{"formula": "ordered RuGe0.25Si0.75", "sg": "Pm, monoclinic", "xc": "PET-OMat-S (machine-learned potential)", "remark": "without LO-TO splitting", "highest optical phonon frequency at Γ [cm^-1]": 395}
{"formula": "thallium iodide (TlI)", "case": "sheet, +2% in-plane biaxial strain", "xc": "DFT (PBEsol)", "remark": "without LO-TO splitting", "highest optical phonon frequency at Γ [cm^-1]": 93}
{"formula": "niobium diselenide (NbSe2)", "case": "sheet", "xc": "DFT (PBE)", "remark": "without LO-TO splitting", "highest optical phonon frequency at Γ [cm^-1]": 283}
{"formula": "NiMoP2", "sg": "P63/mmc, hexagonal", "xc": "MACE-MPA-0 (machine-learned potential)", "remark": "without LO-TO splitting", "highest optical phonon frequency at Γ [cm^-1]": 300}
{"formula": "ordered Sn0.25Si0.75", "sg": "Fmm2, orthorhombic", "case": "[001] axis strained uniaxially by +3%", "xc": "PET-MAD-S 1.6 (machine-learned potential)", "remark": "without LO-TO splitting", "highest optical phonon frequency at Γ [cm^-1]": 459}
{"formula": "Ba2ZrPbO6", "sg": "P4/mmm, tetragonal", "xc": "DFT-LDA", "remark": "without LO-TO splitting", "highest optical phonon frequency at Γ [cm^-1]": 756}
{"formula": "K2AgSbCl6", "sg": "Fm-3m, cubic", "xc": "PET-OMat-S (machine-learned potential)", "remark": "without LO-TO splitting", "highest optical phonon frequency at Γ [cm^-1]": 269}
{"formula": "rhombohedral tungsten disulfide", "xc": "optB88-vdW", "remark": "without LO-TO splitting", "highest optical phonon frequency at Γ [cm^-1]": 424, "experiment": "WS2 (P63/mmc): highest zone-centre phonon = 438 cm⁻¹ (at 300 K, by infrared reflectance, on a pressed pellet)"}
{"formula": "ordered In0.25Ga0.25Al0.5N", "sg": "Pm, monoclinic", "xc": "r2SCAN meta-GGA", "remark": "without LO-TO splitting", "highest optical phonon frequency at Γ [cm^-1]": 739}
{"formula": "CsCl-type PdLi", "sg": "Pm-3m", "case": "-1% biaxial strain in the (001) plane", "xc": "PET-OMAD-S (machine-learned potential)", "remark": "without LO-TO splitting", "highest optical phonon frequency at Γ [cm^-1]": 398}
{"formula": "ordered In0.5Ga0.5S", "sg": "P-6m2, hexagonal", "xc": "PBE+D3", "remark": "without LO-TO splitting", "highest optical phonon frequency at Γ [cm^-1]": 349}
{"formula": "YCoGa5", "sg": "P4/mmm, tetragonal", "xc": "r2SCAN meta-GGA", "remark": "without LO-TO splitting", "highest optical phonon frequency at Γ [cm^-1]": 258}